crystal	space group	theory	remark	result	measured
manganese nickel phosphide (Mn2Ni3P3)	I4/mmm	r2SCAN+rVV10	-	largest atom-resolved magnetic moment 3.36 μB; μ0M 0.00 T; abs((N_↑ − N_↓)/(N_↑ + N_↓)) at EF 10 %; energy change from FM to the most stable non-FM ordering -171 meV per magnetic atom	-
lithium aluminum telluride (LiAlTe2)	Pna21	r2SCAN+rVV10	-	net magnetization 0.00 Bohr magnetons per atom	-
sodium lanthanum iron oxide (NaLa2FeO6)	P21/c	PBE	-	largest atom-resolved magnetic moment 2.21 μB; μ0M 0.00 T; energy change from FM to the most stable non-FM ordering -4 meV per magnetic atom	-
barium zinc tungsten oxide (Ba2ZnWO6)	Fm-3m	r2SCAN	-	mean atomic volume 13.4 Å^3/atom	volume = 13.37 Å³/atom (diffraction)
ordered TlI0.75Br0.25	Im-3m	r2SCAN+rVV10	-	mean atomic volume 35.3 Å^3/atom	-
TiPdSb	F-43m	r2SCAN	the magnetic order is undecided	largest atom-resolved magnetic moment 0.89 μB; μ0M 0.00 T; abs((N_↑ − N_↓)/(N_↑ + N_↓)) at EF 0.0 %; energy change from FM to the most stable non-FM ordering 0.0 meV per magnetic atom	-
scandium vanadium oxide (Sc2V5O8)	P2	r2SCAN+U	the magnetic order is undecided	largest atom-resolved magnetic moment 2.16 μB; μ0M 0.00 T; energy change from FM to the most stable non-FM ordering -245.5 meV per magnetic atom	-
iridium arsenide (Ir2As)	Fm-3m	r2SCAN	-	incompressibility 260 GPa	-